Simulation summary

With r²SCAN, we obtain for SnSi5C6 in R3 (-1% uniaxial strain along [0001]) a me* of 0.38 m0.
With r²SCAN, we obtain for Sc2Ti2CdSb in I4mm a volume of 21.5 Å³/atom.
With evGW0@r2SCAN, we obtain for Ca5 Mg1 S1 Te5 in Cm, monoclinic (+0.75% (100) biaxial strain) a calculated minimum direct band gap of 3.572 eV.
With DFT-LDA, we obtain for Pd3 V1 in P6_3/mmc, hexagonal a bulk elastic modulus of 234 GPa. Measurements on Pd3 V1 (I4/mmm) find a bulk modulus of 180.3 GPa (ultrasonic sound velocities at 10 MHz).
Calculations on Co4 Ir1 Pd3 in Immm, orthorhombic with MACE-MPA-0 (machine-learned potential) (remark: without LO-TO splitting) yield a highest optical phonon frequency at Γ of 209 cm⁻¹.
With PET-OMat-S (machine-learned potential), we obtain for As1 Cl6 Cs1 in F-43m, cubic a volume of 37.0 Å³/atom.
Calculations on Fe1 Nb5 in C2/m, monoclinic with SevenNet-l3i5 (machine-learned potential) (remark: without LO-TO splitting) yield a highest optical phonon frequency at Γ of 236 cm⁻¹.
Calculations on Cl in Cmce, orthorhombic (pressurized to 3 GPa) with GW (G0W0 from HSE06) yield a calculated minimum direct band gap of 6.137 eV.
Calculations on Bi1 I6 K1 Mg1 in P312, trigonal (+0.5% (0001) biaxial strain) with r2SCANh yield a calculated minimum direct band gap of 3.734 eV.
Calculations on S2 Ti1 in P6_3mc, hexagonal with r2SCAN+rVV10 yield an elastic constant C33 of 42.34 GPa, an elastic constant C44 of 8.02 GPa and a Poisson's ratio νH in the Hill approximation of 0.247.
Calculations on ordered Mg0.5Zn0.5Pd in Pm-3m, cubic with GGA-PBEsol yield a volume of 14.5 Å³/atom.
Calculations on FeNi2B in Pnma (+1.5% biaxial strain in the (001) plane) with GGA-PBEsol yield a volume of 9.4 Å³/atom.
Calculations on Cr1 Ni1 P1 Pt4 in P4/mmm, tetragonal with BEEF-vdW yield a formation energy per atom of -0.28 eV atom⁻¹.
Calculations on Zr2SiC in P63/mmc (+0.5% biaxial strain in the (0001) plane) with GGA-PBEsol yield a volume of 15.9 Å³/atom.
With HSE, we obtain for a 2D form of Mo1 S3 Se1 W1 (+2% in-plane uniaxial strain perpendicular to the shortest lattice vector) a calculated band gap Eg of 2.05 eV.
Calculations on Al1 I6 Sb1 in C2/m, monoclinic with vdW-DF-C09 yield a me* of 0.89 m0.